Computed values

Cu2CdSiS4 (space group I-42m) by r2SCAN+D3(BJ)-ATM -> calculated largest energy gap near the Fermi level 1.460 eV, calculated gap between the highest occupied and lowest unoccupied levels 1.460 eV [experiment: Cu2CdSiS4 (Pmn21): optical gap 2.52 eV (at an unstated temperature, by diffuse reflectance spectroscopy)]
AgPtCu10 (space group I4/mmm) by DFT-LDA -> average DOS within approximately ±0.4 eV of the Fermi level 0.282 states/eV per atom
GaAl5PAs5 (space group Pmm2), neutral As vacancy defect (site 3 of 5), 24-atom cell, from the pure elements by HSE06 hybrid DFT (remark: doubtful: it includes the strain energy of another functional's geometry) -> formation energy 4.25 eV
Sc4RuCu2Ga (space group R-3m), neutral Ga on the Sc site (next to 4 Cu, 1 Ga, 3 Ru and 6 Sc), 32-atom cell by DFT (PBEsol) -> average DOS within approximately ±0.4 eV of the Fermi level 0.603 states/eV per atom
(010) Pd3Sb2 surface (space group Ibam), 5.4 Å film by DFT-LDA (remark: doubtful) -> average DOS within approximately ±0.2 eV of the Fermi level 0.690 states/eV per atom
NbW3Mo2C3 (space group P3m1), Ti dopant on a Nb site, 1 in 4 by HSE06 hybrid DFT -> average DOS within approximately ±0.4 eV of the Fermi level 0.339 states/eV per atom
Ca5In (space group P4/mmm), Mg dopant on an In site, 1 in 4 by mBEEF -> average DOS within approximately ±0.4 eV of the Fermi level 0.824 states/eV per atom
Sc5Si3 (space group P63/mcm), Sn dopant on a Sc site (15-fold site), 1 in 20 by DFT (PBEsol) -> substitution energy E_sub 1.07 eV
ordered Hf0.8Zr0.2S1.6Te0.4, 2D slab by WC -> E_vac − E_VBM 5.24 eV
BaPd2Au (space group R-3m) by r2SCAN+SOC (remark: doubtful: it includes the strain energy of another functional's geometry) -> ΔEf -0.57 eV atom⁻¹
HfPd5Zn (space group P4/mmm) by DFT (PBEsol) -> average DOS within approximately ±0.4 eV of the Fermi level 0.613 states/eV per atom
YPd3AuB (space group P6/mmm), Hf substituting for Y (18-fold site), 1 in 6 by DFT (PBEsol) -> substitution energy E_sub 1.59 eV
(11-20) Co3NiCu2 surface (space group P-6m2), 3.7 Å film by HSE06 hybrid DFT -> net spin moment 1.18 Bohr magnetons per atom
beryllia (space group P63/m), neutral interstitial He, 36-atom cell, Be-rich by DFT (PBEsol) -> formation energy 0.34 eV
ordered In0.25Ga0.75Se0.75S0.25, neutral Se vacancy defect (next to 3 Ga) in a sheet, 48-atom cell, from the pure elements by PBEsol+D3(BJ) (remark: doubtful: it includes the strain energy of another functional's geometry) -> formation energy 2.92 eV
SrGe2I6, neutral Ge-on-I antisite (next to 1 Ge and 2 Sr) in a sheet, 27-atom cell, from the pure elements by r2SCAN meta-GGA (remark: doubtful: it includes the strain energy of another functional's geometry) -> formation energy 4.34 eV
(11-20) La2GaTe surface (space group R-3m), 4.3 Å film by r2SCAN meta-GGA -> electron work function 2.92 eV
(10-10) calcium nitride surface (space group R-3c), 7.1 Å film by DFT-LDA (remark: doubtful: it includes the strain energy of another functional's geometry) -> surface energy 1.06 J/m^2
(11-20) Pb2CdSTe2 surface (space group P-3m1), 6.5 Å film by r2SCAN meta-GGA -> EA 4.00 eV
(110) Ti8Ta surface (space group I4/mmm), 12.2 Å film by HSE06 hybrid DFT (remark: doubtful: it includes the strain energy of another functional's geometry) -> surface energy 1.83 J/m^2
ordered Zr2.5Ti0.5Sn (space group Pm) by BEEF-vdW -> average DOS within approximately ±0.4 eV of the Fermi level 1.013 states/eV per atom, enthalpy of mixing ΔH_mix from the Pmmn end members Ti3Sn and Zr3Sn 15.87 meV/atom
iridium (space group I4/mmm), substitutional Sc atom, 1 in 36 by rev-vdW-DF2 -> average DOS within approximately ±0.4 eV of the Fermi level 0.926 states/eV per atom
(010) Ba2CN2Br2 surface (space group C2/m), 4.6 Å film by TASK -> E_vac − E_VBM 5.11 eV
dicobalt germanide (space group P4/nmm), In dopant on a Ge site, 1 in 8 by DFT (PBEsol) -> substitution energy E_sub 1.44 eV